Calculations on the trigonal Ga<sub>2</sub>MgTe<sub>4</sub>(0001) surface (space group P-3m1, trigonal) with r2SCAN+rVV10 yield an IE (semilocal DFT) of 4.65 eV and a semilocal EA of 4.22 eV. With r2SCAN, we obtain for the ilmenite-type SnCaO<sub>3</sub>(01-12) surface an IE (semilocal DFT) of 6.17 eV and a semilocal EA of 2.33 eV. As measured, SnCaO3 (Pnma) has an ionisation energy of 8.207 eV (film, 17 nm, in situ UPS). With r2SCAN+rVV10, we obtain for the orthorhombic Cd<sub>2</sub>HgSe<sub>2</sub>S(010) surface (space group Imm2, orthorhombic) (atoms: as cut) an IE (semilocal DFT) of 5.39 eV and a semilocal EA of 4.84 eV. Calculations on the monoclinic BaGe<sub>7</sub>N<sub>10</sub>(010) surface (space group Pc, monoclinic) (atoms: as cut) with r2SCAN+rVV10 yield an IE (semilocal DFT) of 5.06 eV and a semilocal EA of 2.16 eV. With r2SCAN+rVV10, we obtain for the (100) surface of galena (PbS) (space group Fm-3m) an IE (semilocal DFT) of 4.31 eV and a semilocal EA of 3.69 eV. Experiment gives PbS (Fm-3m) an ionisation energy of 5 eV (photoemission threshold) and an electron affinity of 4.6 eV (300 K). With r2SCAN, we obtain for the rhombohedral BiTlO<sub>3</sub>(0001) surface (space group R-3, rhombohedral) an IE (semilocal DFT) of 5.67 eV and a semilocal EA of 4.05 eV. With r2SCAN+rVV10, we obtain for the wurtzite-derived orthorhombic SnZnN<sub>2</sub>(010) surface (space group Pna2<sub>1</sub>, orthorhombic) an IE (semilocal DFT) of 5.73 eV and a semilocal EA of 5.10 eV. Calculations on the (10-1) surface of Na2ZrTe3 (space group C2/m) (atoms: as cut) with r2SCAN+rVV10 yield an IE (semilocal DFT) of 4.68 eV and a semilocal EA of 3.73 eV. With r2SCAN+rVV10, we obtain for the (010) surface of AgSi2P3 (space group Cc) (against: water) an IE (semilocal DFT) of 4.98 eV and a semilocal EA of 4.55 eV. With r2SCAN+rVV10, we obtain for the orthorhombic ZnCd<sub>2</sub>S<sub>3</sub>(110) surface (space group Cmc2<sub>1</sub>, orthorhombic) an IE (semilocal DFT) of 6.32 eV and a semilocal EA of 4.43 eV. With r2SCAN+rVV10, we obtain for the Sc<sub>2</sub>ZnSe<sub>4</sub> spinel(100) surface (atoms: as cut) an IE (semilocal DFT) of 4.80 eV and a semilocal EA of 4.33 eV. Calculations on the rhombohedral DyCsS<sub>2</sub>(10-14) surface (space group R-3m, rhombohedral) with r2SCAN+rVV10 (remark: 4f levels left out) yield an IE (semilocal DFT) of 4.67 eV and a semilocal EA of 2.27 eV. With r2SCAN+rVV10, we obtain for the (11-24) surface of Sr3(BO3)As (space group P63/mmc) an IE (semilocal DFT) of 3.46 eV and a semilocal EA of 1.01 eV. With r2SCAN, we obtain for the rhombohedral MoIn<sub>6</sub>O<sub>12</sub>(0001) surface (space group R-3, rhombohedral) (against: water) an IE (semilocal DFT) of 7.21 eV and a semilocal EA of 4.46 eV. With r2SCAN, we obtain for the hexagonal perovskite Nb<sub>4</sub>Ba<sub>5</sub>O<sub>15</sub>(0001) surface an IE (semilocal DFT) of 5.17 eV and a semilocal EA of 1.96 eV. Calculations on the (100) surface of RuSe2 (space group Pa-3) with r2SCAN+rVV10 yield an IE (semilocal DFT) of 5.41 eV and a semilocal EA of 4.94 eV. Calculations on the V<sub>3</sub>Ba<sub>5</sub>O<sub>12</sub>F apatite(0001) surface (atoms: as cut) with r2SCAN+rVV10 yield an IE (semilocal DFT) of 5.19 eV and a semilocal EA of 0.74 eV. Calculations on the rhombohedral LuLi<sub>3</sub>O<sub>3</sub>(10-10) surface (space group R-3, rhombohedral) with r2SCAN (remark: about 1.4 eV more on a face of like energy) yield an IE (semilocal DFT) of 4.43 eV and a semilocal EA of -0.65 eV. With r2SCAN+rVV10, we obtain for the tetragonal Ca<sub>2</sub>SbH(001) surface (space group P4/nmm, tetragonal) (against: InP) an IE (semilocal DFT) of 3.24 eV and a semilocal EA of 2.49 eV. Calculations on the orthorhombic YBaLiTe<sub>3</sub>(011) surface (space group Cmcm, orthorhombic) (atoms: as cut) with r2SCAN+rVV10 yield an IE (semilocal DFT) of 4.83 eV and a semilocal EA of 3.60 eV. With r2SCAN+rVV10, we obtain for the (102) surface of MgCdZn2S4 (space group I-4) (against: Si) an IE (semilocal DFT) of 6.46 eV and a semilocal EA of 3.84 eV. Calculations on the (102) surface of BeInAlTe4 (space group I-4) (against: ZnTe) with r2SCAN+rVV10 yield an IE (semilocal DFT) of 5.67 eV and a semilocal EA of 4.32 eV. Calculations on the monoclinic NaYS<sub>2</sub>O<sub>8</sub>(10-1) surface (space group C2/m, monoclinic) (atoms: as cut) with r2SCAN+rVV10 yield an IE (semilocal DFT) of 7.95 eV and a semilocal EA of 2.19 eV. Calculations on the (11-20) surface of CaZn2As2 (space group P-3m1) with r2SCAN+rVV10 yield an IE (semilocal DFT) of 4.10 eV and a semilocal EA of 3.15 eV. With r2SCAN+rVV10, we obtain for the alpha-GaGeTe(0001) surface an IE (semilocal DFT) of 4.54 eV and a semilocal EA of 4.01 eV. Calculations on the orthorhombic I(100) surface with r2SCAN+rVV10 (remark: the crystal distorts in a learned potential) yield an IE (semilocal DFT) of 6.21 eV and a semilocal EA of 5.07 eV. Calculations on the (110) surface of Cd3BeTe4 (space group I-42m) (against: water) with r2SCAN+rVV10 yield an IE (semilocal DFT) of 5.46 eV and a semilocal EA of 3.65 eV. With r2SCAN+rVV10, we obtain for the tetragonal InAsS<sub>4</sub>(001) surface (space group I-4, tetragonal) an IE (semilocal DFT) of 6.61 eV and a semilocal EA of 4.48 eV. With r2SCAN+rVV10, we obtain for the monoclinic CdAg<sub>2</sub>SiS<sub>4</sub>(010) surface (space group Pc, monoclinic) (atoms: as cut) an IE (semilocal DFT) of 5.32 eV and a semilocal EA of 3.46 eV. With r2SCAN+rVV10, we obtain for the (001) surface of ScSbS3 (space group Pnma) an IE (semilocal DFT) of 6.08 eV and a semilocal EA of 4.44 eV. With r2SCAN+rVV10, we obtain for the (100) surface of CdAs2 (space group I4122) an IE (semilocal DFT) of 5.35 eV and a semilocal EA of 4.73 eV. With r2SCAN+rVV10, we obtain for the tetragonal Rb<sub>3</sub>Br<sub>2</sub>Cl(110) surface (space group P4/mmm, tetragonal) an IE (semilocal DFT) of 5.69 eV and a semilocal EA of 0.71 eV.